Simulation summary

| crystal | space group | experiment | method | cell volume per atom [Å^3/atom] |
|---|---|---|---|---|
| tetragonal Ba2PtAg3In4 | P-4m2 | - | DFT-r2SCAN | 26.5 |
| tetragonal Sc2IrPd3Si4 | P-4m2 | - | DFT-r2SCAN | 15.9 |
| Sc4Pt2CuZn | R-3m | - | DFT-r2SCAN | 17.6 |
| LaNi3Cu2 | Cmmm | - | DFT-r2SCAN | 14.4 |
| orthorhombic Ti2C | Pnma | - | DFT-r2SCAN | 13.2 |
| tetragonal PtB | I4/mmm | PtB (P63/mmc): volume 9.91 Å³/atom (diffraction) | DFT-r2SCAN | 13.7 |
| monoclinic CsTh2(PO4)3 | C2/c | - | DFT-r2SCAN | 13.9 |
| Ba2Au12Ga7 | P-3 | - | DFT-r2SCAN | 20.2 |
| tetragonal Y2CuIn8 | P4/mmm | - | DFT-r2SCAN | 23.7 |
| tetragonal CsK2OI | P4/mmm | - | r²SCAN+rVV10 | 32.9 |
| orthorhombic RbCu2CrS4 | Ama2 | - | DFT-r2SCAN | 22.8 |
| SrCr4S7 | P21 | - | DFT-r2SCAN | 18.9 |
| tetragonal ZrCu2Al5 | I4/mmm | - | DFT-r2SCAN | 15.0 |
| rhombohedral NaLi2CeBr6 | R3 | - | r²SCAN+U | 28.7 |
| tetragonal La2Rh4AsP3 | P-4m2 | - | DFT-r2SCAN | 17.4 |
| orthorhombic KCdPO4 | Cmcm | - | DFT-r2SCAN | 13.4 |